Simulation summary

compound  symmetry  case  lab value  theory  remark  theoretical band gap [eV]
RbAlPH  P63mc  -  -  B3LYP+SOC  -  3.5
LuTa2Ru3  P4/mmm  -  -  HSE06  -  0.0
Mg3SnS2Te2  P3m1  at 6 GPa  -  GW (G0W0@HSE06)  -  1.5
silver tetrafluoroborate  Cmcm  in the NaBF4 lattice  -  DD-RSH-CAM  -  9.5
Sr3FeCu2O6  C2/m  -  -  HSE12s  doubtful  1.2
ordered Mg0.5Zn0.5O  C2/m  -  Mg0.5Zn0.5O (alloy, P63mc): band gap = 4.5 eV (film)  mBJ  -  4.1
rutile GeO2  P42/mnm  +5.4% shear strain between [001] and [100]  unstrained GeO2 (rutile, P42/mnm): optical gap = 5.35 eV (direct-allowed transition)  HSE06  -  3.8
ordered Ga0.75Al0.25Sb0.25As0.75  P3m1  -  -  PBEsol  -  0.0